Computed values

NaCuS2 (Pnnm)
functional: r2SCAN+rVV10
volume: 19.1 Å³ per atom

BaGa2Te2Se2 (Cccm)
functional: r2SCAN+rVV10
volume: 32.1 Å³ per atom

P3N3Br3F3 (Cmc21)
functional: r2SCAN+rVV10
volume: 19.7 Å³ per atom
measured: volume = 21.12 Å³/atom (diffraction)

NaMoO2 (R-3m)
functional: r2SCAN+U
volume: 11.7 Å³ per atom

Pr4AsS3 (Pm-3m)
functional: r2SCAN+rVV10
volume: 25.2 Å³ per atom

orthorhombic bismuth chromite
functional: hybrid DFT (HSE06)
volume: 11.5 Å³ per atom
measured: BiCrO3 (C2/c): volume = 11.77 Å³/atom (80 K, diffraction)

PrCoB (P4/nmm)
functional: r2SCAN+rVV10
volume: 17.2 Å³ per atom

Ni5Si3 (P63/mcm)
functional: DFT (r2SCAN)
volume: 11.1 Å³ per atom

La3Ni2Ge2 (Immm)
functional: DFT (r2SCAN)
volume: 23.7 Å³ per atom

Ti4Os3Be (P4/mmm)
functional: DFT (r2SCAN)
volume: 14.2 Å³ per atom

Hf2TiN2 (C2/m)
functional: DFT (r2SCAN)
volume: 13.0 Å³ per atom

C6H4BO2Br (C2/c)
functional: DFT (r2SCAN)
volume: 12.7 Å³ per atom
measured: volume = 12.09 Å³/atom (120 K, diffraction)

CaPd5Ga2 (I4/mmm), NM calculation
functional: DFT (r2SCAN)
volume: 15.9 Å³ per atom

layered antiperovskite Li7O2Br3
functional: DFT (r2SCAN)
volume: 13.9 Å³ per atom
measured: volume = 14.66 Å³/atom (diffraction)

Sc3RhO6 (R-3)
functional: DFT (r2SCAN)
volume: 11.6 Å³ per atom

GaNb3O9 (C2/c)
functional: DFT (r2SCAN)
volume: 15.9 Å³ per atom

Ca4CuIn12 (Im-3m)
functional: DFT (r2SCAN)
volume: 25.1 Å³ per atom

Fe6Ga2B (P-3m1)
functional: DFT (r2SCAN)
volume: 11.7 Å³ per atom

hafnium diarsenide (Pnma)
functional: DFT (r2SCAN)
volume: 18.7 Å³ per atom

(SeOF3)(PF6) (Pnma)
functional: r2SCAN+rVV10
volume: 12.5 Å³ per atom

hexagonal YGaO3 (P63cm)
functional: DFT (r2SCAN)
volume: 12.3 Å³ per atom

Ni6O7 (P-1)
functional: r2SCAN+U
volume: 9.5 Å³ per atom

U2N2Se (P-3m1)
functional: DFT (r2SCAN)
volume: 17.9 Å³ per atom

AlHf3N2 (P63/mmc)
functional: DFT (r2SCAN)
volume: 14.2 Å³ per atom